First-principles data

Crystal; Symmetry; System; Functional; Remark; Calculated E_g (direct) [eV]; measured
Pb2SSe; -; two-dimensional (2D) nanosheet; DFT-HSE06; -; 1.887; -
Sr2SnTiO6; P4/mmm; -; DFT-r2SCAN; -; 3.488; -
Pt2TlS3; P-3m1; +1.5% biaxial strain in the (0001) plane, other dimensions held; HSE06@PBE; -; 1.658; -
Ga5P2As2Sb; Cm; -1% biaxial strain in the (001) plane; DFT-PBEsol; -; 0.535; -
LiBSe2; Cm; -; DFT-PBE; doubtful: it relaxed to a cell whose proportions differ from the given one's by over 8%; 1.032; -
InGaSSe; -; two-dimensional (2D) nanosheet; HSE06@PBE; -; 2.193; -
LuSi2TaO8; I-4; (001) biaxial strain, ε = +2.4%; HSE06@PBE; -; 5.293; -
Ba3SnTi2O9; P4/mmm; (100) biaxial strain, ε = +1%; r2SCAN+D3(BJ)-ATM; -; 2.357; -
orthorhombic Ca2Si; -; ε = -3% along [010], all other strain components zero; HSE06@PBE; -; 0.812; unstrained Ca2Si (Pnma): band gap = 0.9 eV (298 K, from conductivity slope or optical absorption edge, not stated which)
BaBi2Te4; -; two-dimensional (2D) nanosheet; DFT-PBE; -; 1.286; -
KNaI2; R-3m; (0001) biaxial strain, ε = -3%; RPBE; -; 3.763; -
MgSnO2; P4mm; P = 4 GPa; HSE06+D3(BJ); -; 2.480; -
B2AsSb; R3m; -; WC; -; 1.420; -
BP; F-43m; in the BAs lattice; GW (G0W0@PBE); -; 4.152; BP (F-43m): smallest direct gap = 4.25 eV (film, photo- and electroreflectance)
Sr2ZnMoO6; Fm-3m; P = 7.5 GPa; DFT (LDA); -; 2.251; -
SnAl2HfO6; P4/mmm; P = 6 GPa; HSE06@PBE; -; 3.169; -
Hf2ZrSe5Te; Cm; +3% biaxial strain in the (100) plane, other dimensions held; optB88-vdW; -; 0.468; -
ZnSnPAs; I212121; -; DFT-PBE; -; 0.171; -
rhombohedral BiFeO3; R3c; (0001) biaxial strain, ε = +1%; DFT-PBEsol; -; 0.991; -
BAl2As3; P3m1; -; GW (G0W0@PBE); -; 1.053; -
Zn2GeSiN4; Pc; (010) biaxial strain, ε = +1.5%; DFT-PBEsol; -; 2.502; -
MgZn4O5; P63mc; -; mBJ; -; 2.896; Mg0.2Zn0.8O (wurtzite, P63mc): band gap = 3.58 eV (film, 300 K, UV-Vis transmittance and reflectance)
Pb4S3Se; Cmmm; (001) biaxial strain, ε = -3%; DFT-PBE; doubtful: the gap is so narrow that the bands may be crossed or inverted; 0.223; -
GaAl6BN8; P-42m; -; PBE0@PBE; -; 5.170; -
ScAlN2; P3m1; -1.2% uniaxial strain along [11-20]; GLLB-SC; -; 5.840; -
TiO2(B); C2/m; (001) biaxial strain, ε = +3%; GFN1-xTB (tight binding); -; 2.088; unstrained TiO2 (anatase, I41/amd): smallest direct gap = 3.5 eV
Li5AlN2Te; P4/mmm; -; DFT-PBEsol; -; 0.476; -
Zr3PtS8; R-3m; -; GLLB-SC; -; 1.349; -
SnSiO4; C2221; uniaxially strained by +0.8% along [100]; revPBE+D3(BJ); -; 3.134; -
HfTiS4; P-3m1; +2.4% uniaxial strain along [0001], other dimensions held; LDA (VWN); -; 0.397; -
Tl3VSe4; I-43m; (001) biaxial strain, ε = -4.5%; LAK; -; 1.552; -
SrAl6HfO12; C2; (001) biaxial strain, ε = +1.5%; HSE06@PBE; -; 5.184; -